Simulation summary

AlGePt in F-43m by PET-OMAD-S (machine-learned potential) => cell volume per atom 17.2 Å3/atom
ordered In0.25Ga0.75As0.75Sb0.25 in P3m1 by MS1 => cell volume per atom 26.0 Å3/atom
B2CaO6Si in R-3 by DFT (PBEsol) => cell volume per atom 9.4 Å3/atom
RuSZr in F-43m by PET-OMat-S (machine-learned potential) => cell volume per atom 17.7 Å3/atom
Nb4Zr in R-3m by OFR2 => cell volume per atom 18.5 Å3/atom
C2Co4CuFeSc2 in I4/mmm by SOGGA => cell volume per atom 10.8 Å3/atom
Ca2PdRh in Fm-3m by HSE06 hybrid DFT => cell volume per atom 20.7 Å3/atom
15R-SZn, +3% biaxial strain parallel to (0001) by Stillinger-Weber (force field) => cell volume per atom 20.3 Å3/atom [experiment: unstrained SZn (15-layer polytype, R3m): volume 19.85 Å³/atom (diffraction)]